[DFT (LDA)] Co₂Ir₂PtRu [Pm], 2/2 superlattice: ΔE_f = 0.05 eV per atom
[HSE06@PBE] WTe₂, 2D slab, bilayer, 0° twist, Te atop W: calculated lowest direct bandgap = 1.464 eV
[DFT-HSE06] Na2Ag2TeSe [P4mm], 1 + 1 superlattice: calculated energy gap = 1.02 eV
[PET-OMAD-S+D3(BJ) (machine-learned potential)] zinc-blende AlSb: mean atomic volume = 28.2 Å³ per atom; vs experiment: volume = 28.86 Å³/atom (diffraction)
[PET-MAD-S 1.6+D3(BJ) (machine-learned potential)] GaS, 2D slab, bilayer, one layer rotated by 180°, S at the hollow site: bilayer binding energy = 0.293 J/m²
[MACE-MPA-0 (machine-learned potential)] NbZrTa₂Si₃Ge [Pm], 2/2 superlattice: mean atomic volume = 16.8 Å³ per atom
[DFT-PBE] AlPtSr [P-6m2] (remark: doubtful: it includes the strain energy of another functional's geometry): ΔE_f = -0.78 eV per atom
[DFT-PBE] NbSbTe₈ [P4/m], 2/2 superlattice: electronic density of states near the Fermi level (within about 0.4 eV) = 0.392 states/eV per atom
[PBE+D3(BJ)] PtSe₂, 2D slab, bilayer, 0° twist, Se atop Pt: ionization energy = 5.15 eV
[rVV10] PbSe, 2D slab, bilayer, 0° twist, Pb atop Se (remark: doubtful): E_vac − E_CBM = 5.81 eV
[PBE+D3] Zn2PI, sheet: ΔE_f = -0.30 eV per atom
[SCAN] ordered Ta₀.₅Nb₀.₅N [Imm2], 1/1 superlattice: average electron effective mass = 0.48 m0
[DFT-PBEsol] VTa₂TiC₂ [Pm]: calculated energy gap = 0.00 eV
[PET-OMAD-S (machine-learned potential)] MgSnSiGeN₄ [Cm], 1/1 superlattice: highest zone-center phonon frequency of the computed cell = 913.3 cm⁻¹
[DFT-PBEsol] CdMg3Se2S2 [Pm], 2 + 2 superlattice: mean atomic volume = 24.8 Å³ per atom
[DFT-PBEsol] marcasite-type OsP₂ [Pnnm]: ΔE_f = -0.59 eV per atom; vs experiment: formation enthalpy = -0.477 eV/atom (298 K)
[DFT-PBEsol] ordered MnSb₀.₅As₀.₅ [P-6m2], 3/3 superlattice: density = 7.604 g/cm³, average nearest-neighbor distance = 2.547 angstrom, unit-cell edge length a = 3.743 angstrom, unit-cell parameter c = 16.55 angstrom, average distance from Sb to its 6 nearest neighbors = 2.616 angstrom, average distance from As to its 6 nearest neighbors = 2.514 angstrom
[PBE+D3(BJ)] Ga2PSb [P-4m2]: ΔE_f = -0.19 eV per atom
[MACE-MPA-0 (machine-learned potential)] NbTiN2 [P-3m1]: mean atomic volume = 10.4 Å³ per atom
[DFT-PBEsol] β-Mg₃As₂ (remark: doubtful): mean electronic dielectric constant ε_∞ = 11.11, mean long-wavelength refractive index = 3.333
[MACE-MPA-0 (machine-learned potential)] ZnCuO₂ [P3m1]: mean atomic volume = 12.1 Å³ per atom
[GW (G₀W₀@PBEsol)] AlGaScBP₄ [Pm], 1/1 superlattice: calculated energy gap = 1.13 eV
[DFT-r2SCAN] Co [Fm-3m]: magnetic moment per atom = 1.85 μB per atom; vs experiment: saturation moment per atom = 1.739 μB (fcc)
[SevenNet-l3i5 (machine-learned potential)] NbTaScLaO₈ [Cm], 1/1 superlattice: K_0 = 80 GPa
[DFT (LDA)] SnAlNi₂Cu₃Ag [Pmm2], 1/1 superlattice: calculated energy gap = 0.00 eV
[rSCAN] VSSe, 2D slab, 180°-twisted bilayer, Se-on-V stacking: magnetic moment per atom = 0.31 μB per atom
[PBE+D3(BJ)] ZrTiCl8 [P2], 1 + 1 superlattice: ΔE_f = -1.81 eV per atom
[r²SCAN+SOC] Au2CuPdIn3Sn [Pm], 2 + 2 superlattice: electronic density of states near the Fermi level (within about 0.4 eV) = 0.339 states/eV per atom
[DFT (LDA)] WReSe4 [P-6m2]: mean atomic volume = 19.2 Å³ per atom
[DFT-PBEsol] TaSe₂, 2D slab, two stacked monolayers, same orientation, selenium over hollow sites: electron work function = 5.45 eV
[GFN1-xTB (tight binding)] zinc-blende GaAs [F-43m]: empirical Vickers hardness estimate = 4.416 GPa, speed of sound (longitudinal, polycrystalline) = 4.362 km s⁻¹, speed of sound (shear waves, polycrystal) = 2.421 km s⁻¹, elastic-constant Debye temperature T_D = 278.1 K; vs experiment: Knoop hardness = 750 kgf/mm² (300 K), longitudinal speed of sound = 5.24 km/s, transverse speed of sound = 3.35 km/s (300 K), Debye temperature = 344 K (0 K)
[r²SCAN+rVV10] BiSbSe₂Te, 2D slab, bilayer, 0° twist, Se atop Bi: calculated lowest direct bandgap = 1.033 eV